First-principles data

rhombohedral ordered Cd0.8Hg0.2S0.2Se0.8 (space group #160) by DD-r2SCANH → calculated smallest direct gap 1.151 eV
tetragonal Ca4HgO5 (space group #87) by TPSSh → calculated smallest direct gap 2.636 eV
tetragonal KLaHf2O6 (space group #123), with the lattice vectors of KLaTi2O6 by DD-r2SCANH → calculated smallest direct gap 6.099 eV
hexagonal CsIrSe2 (space group #194), with the lattice vectors of CsIrS2 by hybrid DFT (HSE06) → calculated smallest direct gap 2.042 eV
rhombohedral AlBN2 (space group #160), uniaxial [0001] strain of +1.5% by AM05 → calculated smallest direct gap 3.662 eV
PH2F3 (space group Cmcm), at 1 GPa by RS-DDH → calculated smallest direct gap 11.57 eV
monoclinic RbVBr6 (space group #12), with the lattice vectors of CsVBr6 by DD-r2SCANH → calculated smallest direct gap 1.456 eV
antifluorite Mg2C, +2.25% (110) biaxial strain, out-of-plane dimension fixed by DFT-PBEsol → calculated smallest direct gap 1.148 eV
monoclinic Ga3Al2N4P (space group #8), +2% biaxial strain parallel to (010) by hybrid DFT (HSE06) → calculated smallest direct gap 0.925 eV, energy relative to the unstrained cell 11.17 meV/atom, mean in-plane stress, positive in tension 7.065 GPa
monoclinic In2O3 (space group #12) by DD-RSH-CAM+SOC → calculated smallest direct gap 3.655 eV; vs lab value: In2O3 (Ia-3): band gap = 2.6 eV
monoclinic Pb6S5Se (space group #12) by hybrid DFT (HSE06) → calculated smallest direct gap 0.725 eV
cubic PbO (space group #198), with the lattice vectors of SnO by hybrid DFT (HSE06) → calculated smallest direct gap 2.994 eV; vs lab value: unstrained PbO (P4/nmm): smallest direct gap = 2.84 eV (300 K, optical absorption)
monoclinic InWN3 (space group #11) by DD-RSH-CAM → calculated smallest direct gap 2.935 eV
zinc blende BeS, +1.5% biaxial strain parallel to (110) by DSH → calculated smallest direct gap 7.087 eV
tetragonal MgCdPbZnSe4 (space group #82), uniaxial [110] strain of -1% by HSE12s → calculated smallest direct gap 2.799 eV
2H-SiC (space group #186), uniaxial [0001] strain of -1.5% by GFN1-xTB (tight binding) → calculated smallest direct gap 4.337 eV; vs lab value: unstrained SiC (3C, F-43m): smallest direct gap = 5.8 eV (X5v-X1c critical point transition, assigned with band calculation, reflectivity)